Calculated properties

| formula | space group | case | method | remark | theoretical direct gap E_g,dir [eV] | experiment |
|---|---|---|---|---|---|---|
| 3C-GeC | - | - | DFT-r2SCAN | - | 3.800 | - |
| wurtzite InP | - | - | PBE0@PBE | - | 2.262 | InP (P63mc): band gap = 1.42 eV (nanostructure, 300 K, photoluminescence) |
| cubic BaTiO3 | Pm-3m | - | DFT-HSE06 | - | 3.219 | band gap = 3.41 eV (thermal gap from high-temperature equilibrium conductivity (above 600 C), conductivity minimum vs PO2) |
| RbCsPtI6 | F-43m | - | DFT-PBE | - | 0.410 | - |
| YAgSTe | Pmm2, #25 | - | WC | - | 0.517 | - |
| PbTiN2 | P4/nmm, #129 | - | MS2 | - | 0.562 | - |
| HfSnO4 | Cmmm, #65 | - | DFT-PBE | - | 2.408 | - |
| wurtzite Si0.5Ge0.5 | P6_3mc, #186 | -3.6% axial strain along [0001] at fixed cross-section | HSE03 | - | 0.553 | - |
| c-ZrO2 | - | - | GW (G₀W₀@PBE) | - | 5.133 | ZrO2 (monoclinic, P21/c): smallest direct gap = 5.3 eV (electron energy loss spectroscopy) |
| RuSi | P2_13, #198 | in the FeSi lattice | GW (G₀W₀@PBE) | doubtful: the step to a band edge, which was taken from another method's bands, may not hold here | 0.579 | unstrained RuSi (P213): band gap = 0.31 eV (activated resistivity) |
| GaAlB2N4 | Cm | - | WC | - | 3.964 | - |
| calcite-type ScBO3 | R-3c | - | HSEsol | - | 6.329 | - |
| β-Si3N4 | P63/m | +2.4% biaxial strain in the (0001) plane, other dimensions held | GFN1-xTB (tight binding) | - | 4.695 | unstrained Si3N4 (γ, spinel, Fd-3m): band gap = 5.05 eV (direct) |
| Sn5S3Se7 | P3m1 | +3% biaxial strain in the (0001) plane | HSE06@PBE | - | 1.239 | - |
| CdSnO2 | P2_1/m, #11 | in the PbSnO2 lattice | rev-vdW-DF2 | - | 0.703 | - |
| CdPb3O4 | - | freestanding sheet, under an in-plane biaxial strain of +1.6% | HSE06@PBE | - | 2.616 | - |
| TiSnSi2O8 | P3, #143 | - | GW (G₀W₀@PBE) | - | 6.430 | - |
| 3R-MoSSe | R3m, #160 | +2% axial strain along [11-20] at fixed cross-section | GFN1-xTB (tight binding) | - | 1.212 | - |
| CdAlS2Cl | P2/m, #10 | in the CdScS2Cl lattice | WC | - | 1.343 | - |
| PbBr2 | Cmce, #64 | (001) plane strained biaxially by +1% | WC | - | 2.475 | unstrained PbBr2 (Pnma): optical gap = 3.97 eV (8 K, polarized reflectance) |
| WSSe | - | freestanding sheet | HSE06@PBE | - | 2.410 | - |
| HfGe2SiO8 | Pm, #6 | (001) plane strained biaxially by +0.8% | r2SCANh | - | 3.406 | - |
| WSTe | - | sheet, +0.5% biaxial strain in its plane | DFT-PBEsol | - | 1.624 | - |
| YNbO4 | P2_1/c, #14 | - | PBE0@PBE | - | 4.787 | YNbO4 (monoclinic fergusonite, C2/c): band gap = 4.55 eV (powder, UV-vis diffuse reflectance) |
| Bi2Te2ClI | P3m1, #156 | - | DFT-HSE06 | - | 1.438 | - |
| LaOBiS2 | - | freestanding sheet | RPBE | - | 0.919 | - |
| Ag2In2GeS6 | Cc | - | DFT-PBEsol | - | 0.738 | band gap = 2.3 eV (monoclinic) |
| ordered ZnS0.625Se0.375 | P3m1, #156 | uniaxially strained by -1% along [1-100] | DFT (LDA) | - | 1.199 | - |
| tetragonal PbTiO3 | P4mm | - | DFT-HSE06 | - | 3.957 | - |
| KMgAs | P4/nmm, #129 | - | GW (G₀W₀@PBE) | - | 1.887 | - |
| Li5NbO5 | C2/m, #12 | - | GW (G₀W₀@PBE) | - | 5.251 | - |
| ordered GeSe0.25S1.75 | - | freestanding sheet, in the Sn4SeS7 lattice | WC | - | 0.890 | - |